DFT results

Q: What does a learned potential, at 300 K with vibrations, on a structure that the potential relaxed and DFT didn't give for In$_5$NaSe$_5$S$_3$ (#160)?
A: The volume at 300 K from a machine-learned potential including vibrational effects is 25.28 Å³ per atom.

Task: estimate the a learned potential, at 300 K with vibrations, on a structure that the potential relaxed and DFT didn't result for Fe$_2$NaF$_6$ (#149).
Answer: volume at 300 K from a machine-learned potential including vibrational effects 13.08 Å³ per atom

Measurements on NaB3O5 (P21/c) find a volume of 11.12 Å³/atom (diffraction).
Task: estimate the a learned potential, at 300 K with vibrations, on a structure that the potential relaxed and DFT didn't result for sodium triborate (#4).
Answer: volume at 300 K from a machine-learned potential including vibrational effects 9.65 Å³ per atom

Task: estimate the a learned potential, at 300 K with vibrations, on a structure that the potential relaxed and DFT didn't result for Cs3NaPb8O18 (R-3m).
Answer: volume at 300 K from a machine-learned potential including vibrational effects 20.55 Å³ per atom

Task: estimate the a learned potential, at 300 K with vibrations, on a structure that the potential relaxed and DFT didn't result for W$_2$ScCuO$_8$ (#2).
Answer: volume at 300 K from a machine-learned potential including vibrational effects 11.87 Å³ per atom

In the lab, FePO4 (P21/c) shows a volume of 13.69 Å³/atom (295 K, diffraction).
Task: estimate the a learned potential, at 300 K with vibrations, on a structure that the potential relaxed and DFT didn't result for monoclinic iron(III) phosphate.
Answer: volume at 300 K from a machine-learned potential including vibrational effects 13.75 Å³ per atom

Task: estimate the a learned potential, at 300 K with vibrations, on a structure that the potential relaxed and DFT didn't result for Cu$_4$SiAs$_2$P$_6$ (#2).
Answer: volume at 300 K from a machine-learned potential including vibrational effects 17.14 Å³ per atom

Q: What does a learned potential, at 300 K with vibrations, on a structure that the potential relaxed and DFT didn't give for MgSn2F6 (C2/c)?
A: The volume at 300 K from a machine-learned potential including vibrational effects is 20.07 Å³ per atom.

Q: What does a learned potential, at 300 K with vibrations, on a structure that the potential relaxed and DFT didn't give for Pd$_2$K$_3$RbC$_4$ (#156)?
A: The volume at 300 K from a machine-learned potential including vibrational effects is 24.53 Å³ per atom.